We ran r2SCAN+rVV10 on MgGa3Sb8O16N in P2 and found that its density is 6.09 g/cm³, its energy above competing phases is 73 meV/atom and its cohesive energy is 4.43 eV/atom.
We ran DFT-r2SCAN on Ni5Sb5Ti4 in #82 and found that its volume is 18.0 Å³/atom.
As measured, Bi2Fe4O9 (Pbam) has a volume of 13.43 Å³/atom (diffraction). We ran DFT-HSE06 on Bi2Fe4O9 in Pbam and found that its volume is 13.7 Å³/atom.
We ran DFT-r2SCAN on ScHf4Ir2Cu3Sn5 in C2 and found that its bulk modulus is 125 GPa.
When AlC2Hf3 in #164 is calculated with DFT-r2SCAN, the computed band gap is 0.00 eV.
When F6VZn2 in #136 is calculated with r2SCAN+U, the density is 4.60 g/cm³ and the energy above competing phases is 3 meV/atom.
As measured, NaNbO3 (Pbcm) has a smallest direct gap of 4.45 eV (295 K, spectroscopic ellipsometry). When NaNbO3 in P2/c is calculated with DFT-HSE06, the computed least direct gap is 5.39 eV.
We ran DFT-r2SCAN on Ga2GeMgN4 in #31 and found that its bulk modulus is 180 GPa.
When AsMoSi62 in #160 is calculated with DFT-HSE06, the computed band gap is 0.55 eV.
We ran DFT-r2SCAN on C2Ce2Ta(0 1 0) in #71 and found that its surface energy is 1.16 J/m2.
We ran r2SCAN+rVV10 on Cd14GeTe16(0 0 1) in #111 and found that its surface energy is 0.45 J/m2.
When As2O7W in #1 is calculated with DFT-r2SCAN, the volume is 14.3 Å³/atom.
When Au15Cu2In2Nb in #12 is calculated with DFT-HSE06, the formation energy is -0.08 eV/atom.
We ran DFT-r2SCAN on B2Cd2Co11Zr3 in #166 and found that its formation energy is -0.20 eV/atom.
We ran DFT-r2SCAN on IrReSi2 in #225 and found that its bulk modulus is 298 GPa.
When Cd2NbO7Sb in #46 is calculated with DFT-HSE06, the computed least direct gap is 3.87 eV.
We ran r2SCAN+U on FeMnO2 in #12 and found that its net magnetic moment is 0.00 μB/atom.
We ran DFT-r2SCAN on Fe8Co8Ga5Te4 in P4/mmm and found that its volume is 16.0 Å³/atom.
When Cs2Cu4P5Rh2 in #139 is calculated with DFT-r2SCAN, the shear modulus is 35 GPa and the Young's modulus is 87 GPa.
When FeIr5La4 in #53 is calculated with DFT-r2SCAN, the bulk modulus is 119 GPa.
When GaO3Rh(0001) in #194 is calculated with DFT-r2SCAN, the ionization energy is 5.91 eV.
When BiMnO5P in #14 is calculated with r2SCAN+U, the density is 5.77 g/cm³ and the energy above competing phases is -11 meV/atom.
In experiments on S5Sn2Tl2 (C2/c), the band gap is 1.17 eV. When S5Sn2Tl2 in #15 is calculated with DFT-HSE06, the computed least direct gap is 2.19 eV and the computed band gap with spin-orbit coupling is 2.10 eV.
We ran r2SCAN+rVV10 on Mg8Hg7RhSe8S8 in R3m and found that its density is 5.31 g/cm³, its energy above competing phases is 154 meV/atom and its cohesive energy is 3.09 eV/atom.